DFT-PBEsol run on Hf2TaWNi2Si6 in Cm finished: formation energy = -0.48 eV per atom
DFT-PBEsol run on Au6Mn5 in Immm finished: volume = 16.0 Å³ per atom
DFT-HSE06 run on Ba2Y2O5 in P21/c (remark: doubtful: the cell's symmetry or starting geometry may have kept it from a lower structure) finished: computed smallest direct gap = 4.238 eV, median energy of the optical transitions = 9.489 eV
HISS run on Mn3Cu3Se8 in R-3m, spins up-up-down finished: computed band gap = 0.00 eV
mTASK run on PtZn2Si in P63/mmc (remark: doubtful: the k-mesh, or the interpolation on it, may be too coarse) finished: density of states within about 0.2 eV of the Fermi level = 0.182 states/eV per atom
DFT-HSE06 run on Hf2Ni4ZnAl in P-3m1 finished: volume = 14.2 Å³ per atom
GFN1-xTB (tight binding) run on In4GaP4Sb in Imm2 finished: volume = 26.8 Å³ per atom
mBEEF run on Ba3Sn2O7 in Cmmm finished: hole mass (harmonic mean over directions) = 1.531 m_e
DFT-r2SCAN run on AgCu3Zn4 in P4/mmm, uniaxially strained by +0.75% along [001] finished: density of states within about 0.2 eV of the Fermi level = 0.238 states/eV per atom
HSEsol run on CuAl2-type AgIn2, uniaxially strained by +1% along [110] finished: volume = 21.6 Å³ per atom [observed: unstrained AgIn2 (I4/mcm): volume = 22.17 Å³/atom (diffraction)]
PBEsol+D3(BJ) run on Al2PAs in Pmn21, uniaxially strained by -1.2% along [010] finished: computed smallest direct gap = 1.481 eV
HSE12s run on RuPt6Ni in P4/mmm finished: density of states within about 0.2 eV of the Fermi level = 0.374 states/eV per atom, spin polarisation near the Fermi level = -26.29 %, largest spin moment on one atom = 2.875 μB
r²SCAN50 run on InGa7Te2Se6 in P3m1 finished: computed band gap = 3.04 eV
HISS run on Hf2CoIn in P4/mmm, antiferromagnetic order between adjacent (110) planes finished: computed band gap = 0.00 eV
DFT-r2SCAN run on BaIr2Tl5 in Immm, at 4.5 GPa finished: longest distance from Ir to its first shell of neighbours = 2.872 Å, change in volume = -6.827 %
r²SCAN+rVV10 run on PdPtNi4B2 in Amm2, +0.8% equibiaxial strain in (001) finished: density of states within about 0.2 eV of the Fermi level = 0.641 states/eV per atom, energy relative to the unstrained cell = 1.199 meV/atom, mean in-plane stress, positive in tension = 2.374 GPa